* Ag2HgSiS2Se2 [Fmm2]: HSE06 calculated minimum direct energy gap 1.320 eV
* Ga₂AlAs₃ [P3m1]: HSE12s calculated minimum direct energy gap 1.787 eV
* Pb₄Se₃Te [R3̄m]: r2SCAN calculated minimum direct energy gap 0.780 eV
* AgBO₂ [C2/m]: HSE12s calculated minimum direct energy gap 3.454 eV, mh* (harmonic average over directions) 2.173 m_0
* Cd₅SeTe₄ [R3m], -3% biaxial strain parallel to (0001): MVS calculated minimum direct energy gap 1.679 eV [expt.: unstrained Cd5SeTe4 (alloy, F-43m): band gap = 1.43 eV (photoluminescence)]
* MgCdS₂ [R3m], +1% axial strain along [0001] at fixed cross-section: evGW0@r2SCAN calculated minimum direct energy gap 3.427 eV
* BeMg₂Zn₂Te₅ [R3m], +2.4% axial strain along [11̄00] at fixed cross-section: PBEsol calculated minimum direct energy gap 1.465 eV
* SrMg₂As₂ [P3̄m1]: TASK calculated minimum direct energy gap 3.377 eV
* Zn2HgPI3 [Pm], on the lattice of Zn2HgAsI3: HSE06 calculated minimum direct energy gap 2.353 eV
* Li₂MgCdAs₂ [P4̄m2], same cell size and shape as Li₂MgCdP₂: HSE06 calculated minimum direct energy gap 2.000 eV
* Rb₂Na₂HgAs₂ [R3̄m]: GW (G0W0@HSE06) calculated minimum direct energy gap 1.678 eV
* MgBe₅S₂Te₄ [P3m1]: r2SCAN calculated minimum direct energy gap 1.493 eV
* HgMg₃SeTe₃ [P3m1]: GLLB-SC calculated minimum direct energy gap 1.447 eV
* LaTiTaO₆ [P3̄1c], +0.5% biaxial strain parallel to (0001): LDA calculated minimum direct energy gap 3.470 eV
* MgZnHfTiN₄ [P2/m]: B1WC calculated minimum direct energy gap 1.950 eV
* HfTiSi2O8 [C222], -1.5% uniaxial strain along [010]: DD-PBE0 calculated minimum direct energy gap 4.770 eV
* cubic CdO₂: r2SCANh+SOC calculated minimum direct energy gap 2.866 eV
* CuAgB₂S₄ [I4̄], ε_biax = +2.4% in the (100) plane, all other strains zero: r2SCANh calculated minimum direct energy gap 3.034 eV, E_strained − E_unstrained 12.44 meV per atom, average in-plane stress (tensile positive) 5.212 GPa
* β-BaZrF₆, +3% biaxial strain parallel to (001): LDA (remark: doubtful: it relaxed to a cell whose proportions differ from the given one's by over 8%) calculated minimum direct energy gap 6.086 eV
* Ga₂Al₄PNAs₄ [Cm]: DSH calculated minimum direct energy gap 1.151 eV
* BaGaH5 [P21]: DD-RSH-CAM calculated minimum direct energy gap 5.418 eV
* ScInN2 [I41/amd], +1.5% biaxial strain in the (001) plane, other dimensions held: MN15 calculated minimum direct energy gap 4.191 eV
* Sr₂ZnO₂ClBr [I4mm]: DD-PBE0 calculated minimum direct energy gap 5.897 eV
* Al₂BiSbO₈ [Immm]: r2SCAN calculated minimum direct energy gap 1.074 eV
* CdInAlSe₃Te [P1]: HISS calculated minimum direct energy gap 2.461 eV
* ZnO [R3m]: r2SCANh calculated minimum direct energy gap 2.113 eV [expt.: ZnO (wurtzite, P63mc): band gap = 3.37 eV (bulk)]
* CsGeSbI₆ [P312], 4 GPa: HSE06 calculated minimum direct energy gap 2.663 eV
* SnSiO₄ [Pmn2₁], same cell size and shape as SnGeO₄: DD-RSH-CAM calculated minimum direct energy gap 4.525 eV
* CsK₄H₅ [C2/m], -0.5% biaxial strain parallel to (001): sX-LDA calculated minimum direct energy gap 3.282 eV
* Au3NbSe2Te2 [Cmm2], on the lattice of Ag3NbSe2Te2: HSE06 calculated minimum direct energy gap 1.957 eV
* BaCaAs₂ [P6̄m2], uniaxially strained by +2% along [11̄00]: HSEsol+SOC calculated minimum direct energy gap 1.092 eV, E_strained − E_unstrained 2.404 meV per atom, uniaxial tensile stress (negative in compression) 1.270 GPa
* sulvanite-type Cu₃NbTe₄: r2SCAN50 calculated minimum direct energy gap 3.989 eV